| Formula | Symmetry | Method | Result | observed |
|---|---|---|---|---|
| YAuIn<sub>2</sub> | I4/mmm | DFT (r2SCAN) | width of the hyperbolic frequency range 0.00 eV; average interband ε₂ between 800 and 2500 nm 57 | - |
| CdInSbTe | R3m | r²SCAN+rVV10 | EFG V<sub>zz</sub> (Cd) -4.84 ×10²¹ V/m²; η<sub>Q</sub>(Cd) 0.00; EFG V<sub>zz</sub> (In) 8.02 ×10²¹ V/m²; η<sub>Q</sub>(In) 0.00; unsigned quadrupole coupling constant (QCC) of In 150 MHz; maximum indium nuclear quadrupole resonance (NQR) frequency 24.9 MHz | - |
| C<sub>12</sub>H<sub>14</sub>N<sub>4</sub> | P-1 | r²SCAN+rVV10 | cell volume per atom 8 Å3/atom | volume = 8.25 Å³/atom (100 K, diffraction) |
| Co<sub>5</sub>(TeO<sub>3</sub>)<sub>4</sub>Cl<sub>2</sub> | C2/c | r²SCAN+U+rVV10 shifted to the HSE06 gap | absorption threshold for vertical transitions at α = 1 μm⁻¹ 4.12 eV; calculated excess of the optical onset over the energy gap 0.04 eV; absorption threshold for vertical transitions at α = 10 μm⁻¹ 4.61 eV; absorption coefficient at 589 nm from direct transitions 0.00 per μm; ideal solar cell efficiency for a 0.5 μm thick absorber with direct absorption only 0.0 % | - |
| ZnSeO3 | P21/c | r²SCAN shifted to the HSE06 gap | refractive index (589 nm, 23° from c) 1.79; refractive index along the b axis at 589 nm 1.87; refractive index at 589 nm for light polarized at 40° to a 1.92 | - |
| La3Pd6Zn2 | Im-3m | DFT (r2SCAN) | N_5d(E<sub>F</sub>) of La in states/(eV·La atom) 0.81; N_4f(E<sub>F</sub>) of La in states/(eV·La atom) 0.066; N_4d(E<sub>F</sub>) of Pd in states/(eV·Pd atom) 0.12; N_3d(E<sub>F</sub>) of Zn in states/(eV·Zn atom) 0.006 | - |
| AuNbF<sub>10</sub> | P-1 | r²SCAN+rVV10 shifted to the HSE06 gap | refractive index in the long-wavelength limit 1.70; electronic contribution to the dielectric constant 2.90; refractive index at 589 nm 1.74; long-wavelength Δn 0.022; double refraction for 589 nm light 0.024; reciprocal dispersive power 29 | - |
| CaSc<sub>4</sub>Ag<sub>5</sub> | P4/mmm | DFT (r2SCAN) | shear elastic modulus 30.5 GPa; elastic modulus 80.7 GPa; Poisson ratio 0.32; mass per unit volume 6.06 g/cm^3; bulk modulus B 75.1 GPa; universal anisotropy index (5G_V/G<sub>R</sub> + K<sub>V</sub>/K<sub>R</sub> − 6) 0.28 | - |
| Pb<sub>8</sub>Ti<sub>8</sub>O<sub>23</sub> | Pm | r²SCAN+U | elastic modulus c<sub>44</sub> 76.1 GPa; elastic modulus c<sub>55</sub> 33.1 GPa; elastic modulus c<sub>66</sub> 71.3 GPa; elastic modulus c<sub>15</sub> -53.5 GPa; elastic modulus c<sub>25</sub> -16.9 GPa; elastic modulus c<sub>35</sub> -46.8 GPa | - |
| W<sub>6</sub>Mn<sub>7</sub> | R-3m | DFT (r2SCAN) | distance between nearest manganese atoms 2.35 angstrom; distance between nearest tungsten atoms 2.53 angstrom; shortest W–Mn bond length 2.67 angstrom | - |
| Ba3PAt2 | C2/m | r²SCAN+rVV10 | EFG V<sub>zz</sub> (P) 0.39 ×10²¹ V/m²; η<sub>Q</sub>(P) 0.10 | - |
| Rb<sub>3</sub>CeU<sub>2</sub>O<sub>9</sub> | P3m1 | r²SCAN+U | cell volume per atom 16 Å3/atom | - |
| MoPd<sub>9</sub>Cu<sub>2</sub> | P4/mmm | DFT (r2SCAN) | worst-axis ρ<sub>0λ</sub> 13.8 ×10⁻¹⁶ Ω m² | - |
| CsCeMnSe<sub>3</sub> | Cmcm | hybrid DFT (HSE06) | calculated E<sub>g</sub> (direct) 3.00 eV | - |
| InTeS<sub>2</sub> | R-3m | r²SCAN+rVV10 | shear elastic modulus 10.1 GPa; elastic modulus 28.7 GPa; Poisson ratio 0.43; mass per unit volume 5.06 g/cm^3; bulk modulus B 60.1 GPa; universal anisotropy index (5G_V/G<sub>R</sub> + K<sub>V</sub>/K<sub>R</sub> − 6) 27 | - |
| Y<sub>3</sub>Ag<sub>2</sub>Ga<sub>4</sub> | C2/m | DFT (r2SCAN) | bare Drude plasma energy 3.48 eV; unscreened plasma energy (minimum over polarisation directions) 3.02 eV; lowest plasmon excitation energy 13.27 eV; Q<sub>LSP</sub> (−ε′/ε″) at 633 nm 0.19; solar absorptance of an opaque sample 44 %; luminous transmittance T<sub>lum</sub> for a 10 nm thin film 29 % | - |